First-principles data

| Formula | Space group | experiment | Theory | Result |
|---|---|---|---|---|
| CeIrAlH<sub>2</sub> | P6<sub>3</sub>/mmc, no. 194 | - | r²SCAN | Drude plasma frequency 2.89 eV; Fermi-surface rms average of v<sub>F</sub> 3.30 ×10⁵ m/s; bulk resistivity × electron mean free path 20.8 ×10⁻¹⁶ Ω m²; lowest plasma frequency ω<sub>p</sub> 2.50 eV; maximum plasma energy ħω_p 3.06 eV; product of resistivity and electron mean free path along the most favourable axis 18.8 ×10⁻¹⁶ Ω m² |
| rubidium dichloroiodide (RbICl<sub>2</sub>) | R-3m, no. 166 | RbICl2 (Pnma): formation enthalpy -491.3 kJ/mol (powder, reaction calorimetry with aqueous silver nitrate) | r²SCAN+rVV10 | energy above the convex hull 22 meV/atom; cohesive energy 2.54 eV atom⁻¹; mass per unit volume 3.67 g/cm³; formation energy per atom including spin-orbit coupling -1.314 eV atom⁻¹ |
| ScIr<sub>2</sub>Al | P4/mmm, no. 123 | - | r²SCAN | absorption cross section per unit volume of a small sphere in water from 400 to 700 nm 14 μm²/μm³; absorption cross section per unit volume of a small sphere in water from 700 to 1350 nm 6.1 μm²/μm³ |
| Cu<sub>2</sub>HfSeS<sub>2</sub> | C2/m, no. 12 | - | r²SCAN | shear modulus G 23.8 GPa; Young's modulus E 62.0 GPa; Poisson's coefficient ν 0.30; mass per unit volume 6.25 g/cm³; bulk modulus (K) 46.0 GPa; universal anisotropy factor A<sub>U</sub> 1.2 |
| Tl<sub>2</sub>CuMnCl<sub>6</sub> | I4/m, no. 87 | - | r²SCAN+U | net spin moment 0.4 μ_B/atom |
| K<sub>3</sub>Sr<sub>3</sub>OsO<sub>8</sub> | R-3m, no. 166 | - | r²SCAN | theoretical band gap of the insulating spin channel 0.84 eV |
| samarium aluminate perovskite | - | - | r²SCAN shifted to the HSE06 gap | a-axis refractive index at 589 nm 1.98; RI at 589 nm (along b) 1.96; refractive index along the c axis at 589 nm 2.00 |
| LaAlTe<sub>3</sub> | Pnma, no. 62 | - | r²SCAN+rVV10 | average Bader charge of La 1.73 e; average Bader charge of Al 1.87 e; average Bader charge of Te -1.20 e |
| Ti<sub>2</sub>PtGe<sub>2</sub> | C2/m, no. 12 | - | r²SCAN | unscreened plasma energy of the conduction electrons 2.33 eV; minimum unscreened plasma energy over polarizations 2.14 eV; lowest plasmon energy 18.43 eV; solar absorptance at zero transmittance 45 %; VLT (10 nm film) 23 %; width of the energy range where the principal components of Re ε differ in sign 0.00 eV |
| TaNi2Se2S | P21/m | - | r²SCAN+rVV10 | absorption cross section per unit volume of a small sphere in water from 400 to 700 nm 10 μm²/μm³; absorption cross section per unit volume of a small sphere in water from 700 to 1350 nm 5.2 μm²/μm³ |
| LaPd<sub>2</sub>SnBi | P4/nmm, no. 129 | - | r²SCAN | DOS at E<sub>F</sub> with SOC 0.40 per eV per atom |
| MnPt<sub>6</sub>Zn<sub>5</sub> | Cmmm, no. 65 | - | r²SCAN | absolute value of the spin moment μ<sub>S</sub> at the Mn site (SOC included) 4.04 μ_B |
| Ce<sub>2</sub>IrIn<sub>8</sub> | P4/mmm, no. 123 | - | r²SCAN | resistivity × MFP, worst axis 42.7 ×10⁻¹⁶ Ω m² |
| Sc<sub>2</sub>GaGe<sub>2</sub> | P4/mbm, no. 127 | - | r²SCAN | main component V<sub>zz</sub> of the EFG tensor at Sc 2.48 ×10²¹ V/m²; EFG asymmetry parameter η at the Sc site 0.30; magnitude of C<sub>Q</sub>(Sc) 13.2 MHz; frequency of the uppermost Sc NQR line 2.80 MHz; main component V<sub>zz</sub> of the EFG tensor at Ga -3.60 ×10²¹ V/m²; EFG asymmetry parameter η at the Ga site 0.00 |
| Cs<sub>3</sub>RbCr<sub>2</sub>Br<sub>9</sub> | P-3m1, no. 164 | - | HSE06 | theoretical band gap 0.5 eV |
| Ba<sub>10</sub>Bi<sub>4</sub>O<sub>3</sub> | I4/mmm, no. 139 | - | r²SCAN+rVV10 | shortest Ba–O bond length 2.69 Å; shortest Ba–Bi bond length 3.54 Å |
| K<sub>3</sub>Y<sub>2</sub>ScSe<sub>6</sub> | C2/m, no. 12 | - | r²SCAN+rVV10 | density of states effective mass for electrons 1.5 m_e; effective density of states in the conduction band at 300 K 4.7e+19 cm⁻³; splitting between the lowest and second-lowest conduction bands 0.24 eV; hole effective mass 0.69 m_e; m<sub>h</sub>* (DOS) 1.3 m_e; N<sub>v</sub> at 300 K 3.8e+19 cm⁻³ |
| Sr<sub>2</sub>Ag<sub>3</sub>Ga<sub>2</sub> | Cmcm, no. 63 | - | r²SCAN | Drude plasma frequency 3.55 eV; Fermi-surface rms average of v<sub>F</sub> 5.31 ×10⁵ m/s; bulk resistivity × electron mean free path 22.6 ×10⁻¹⁶ Ω m²; lowest plasma frequency ω<sub>p</sub> 2.95 eV; maximum plasma energy ħω_p 3.86 eV; product of resistivity and electron mean free path along the most favourable axis 19.1 ×10⁻¹⁶ Ω m² |
| Tl2MgNpS4 | P2/m | - | r²SCAN+rVV10 | electron effective mass along [010] 2.5 m_e; electron effective mass m<sub>e</sub>* along the a direction 4.0 m_e |
| K<sub>2</sub>BiPuSe<sub>4</sub> | P2/m, no. 10 | - | HSE06 | theoretical smallest valence-to-conduction band separation at the same k-point 2.01 eV |
| La<sub>8</sub>SiSe<sub>4</sub>S<sub>3</sub> | R-3m, no. 166 | - | r²SCAN+rVV10 | average volume of lanthanum atoms by Bader partitioning 23.2 Å3; average volume of silicon atoms by Bader partitioning 33.9 Å3; average volume of selenium atoms by Bader partitioning 33.2 Å3; average volume of sulfur atoms by Bader partitioning 28.6 Å3 |
| CaAu<sub>2</sub>SnSe<sub>4</sub> | I222, no. 23 | - | r²SCAN+rVV10 | 5d orbital population per Au atom (occupied states) 9.6; Au 5d-band center vs. VBM (occupied states) -2.98 eV; 5s orbital population per Sn atom (occupied states) 1.3; Sn 5s-band center vs. VBM (occupied states) -8.25 eV; 5p orbital population per Sn atom (occupied states) 2.1; 4p orbital population per Se atom (occupied states) 4.7 |
| Ba<sub>3</sub>Zr<sub>2</sub>S<sub>7</sub> | P4<sub>2</sub>/mnm, no. 136 | - | r²SCAN+rVV10 shifted to the HSE06 gap | ordinary index n<sub>o</sub> at 589 nm (E ⊥ c) 3.01; refractive index along the c axis at 589 nm 2.96 |
| Mo5B3 | I4/mcm | - | r²SCAN | unscreened plasma energy of the conduction electrons 5.67 eV; minimum unscreened plasma energy over polarizations 5.47 eV; plasmonic quality factor −ε<sub>1</sub>/ε<sub>2</sub> at 633 nm 0.42; solar absorptance at zero transmittance 33 %; VLT (10 nm film) 26 %; width of the energy range where the principal components of Re ε differ in sign 0.00 eV |
| NiPtSn2 | P-3m1 | - | r²SCAN | imaginary dielectric function ε<sub>2</sub> (interband only) at 3 eV 14; imaginary dielectric function ε<sub>2</sub> (interband only) at 5 eV 7.9 |
| Pd<sub>2</sub>AuSe<sub>3</sub> | P-3m1, no. 164 | - | r²SCAN | width of the energy range where the principal components of Re ε differ in sign 0.00 eV; mean imaginary part of the interband dielectric function from 800 to 2500 nm 31 |
| europium(II) thiocyanate (Eu(SCN)<sub>2</sub>) | C2/c, no. 15 | - | r²SCAN | C<sub>46</sub> -6.3 GPa |
| Ba3Bi2O | Cmcm | - | r²SCAN+rVV10 | Fermi-level density of states 0.19 per eV per atom |
| V<sub>4</sub>Cr<sub>2</sub>Ga<sub>3</sub>C<sub>3</sub> | C2/c, no. 15 | - | r²SCAN | Fermi-level density of states 0.43 per eV per atom |
| HfTi<sub>3</sub>Sn<sub>2</sub>C<sub>2</sub> | P3m1, no. 156 | - | r²SCAN | heat of formation -0.8 eV atom⁻¹ |
| Pd<sub>4</sub>Pt<sub>3</sub>Au<sub>2</sub> | C2/m, no. 12 | - | r²SCAN | net spin moment 0.2 μ_B/atom |
| TiCuGa | P-6m2, no. 187 | - | r²SCAN | Ti-3d N(E<sub>F</sub>) per eV per Ti atom 1.36; Cu-3d N(E<sub>F</sub>) per eV per Cu atom 0.15; Ga-4s N(E<sub>F</sub>) per eV per Ga atom 0.011; Ga-4p N(E<sub>F</sub>) per eV per Ga atom 0.17 |